Q: What does DFT-PBEsol give for Sr3PSb [Pmmn]?
A: The incompressibility is 37 GPa.

Task: estimate the DFT (r2SCAN) result for a neutral V_Al center (next to 1 As and 3 Sb) in Al2GaAsSb2 [Cm] (36-atom supercell).
Answer: average outward displacement of the defect's nearest neighbors -0.200 Å and greatest distance moved by any host atom 0.272 Å

Task: estimate the DFT (r2SCAN) result for NiAgO2 [C2/m].
Answer: closest atom–atom distance 1.846 Å

Task: estimate the r²SCAN+SOC result for Sn3Ge4Si5 [Pm].
Answer: average DOS within approximately ±0.4 eV of the Fermi level 0.041 states/eV per atom

Measurements on U2SbN2 (I4/mmm) find a volume of 18.70 Å³/atom (diffraction).
Task: estimate the DFT-PBEsol result for U2SbN2 [P-3m1].
Answer: cell volume per atom 18.0 Å3/atom

Task: estimate the hybrid DFT (HSE06) result for a neutral N vacancy in Zr2N2O [I4/mmm] (25-atom cell, from the pure elements) (remark: doubtful: it includes the strain energy of another functional's geometry).
Answer: formation enthalpy 4.17 eV

Q: What does hybrid DFT (HSE06) give for a (110)-oriented surface of ordered Cs0.8K0.2Au [P4/mmm] (film 8.8 angstroms in thickness)?
A: The calculated band-gap energy is 1.06 eV.

Q: What does hybrid DFT (HSE06) give for an As_S center (next to 2 Hg and 4 Mg) in ordered Mg0.75Hg0.25S [Cmmm] (1/16 substitution) (remark: doubtful: it includes the strain energy of another functional's geometry)?
A: The substitutional energy is 2.64 eV.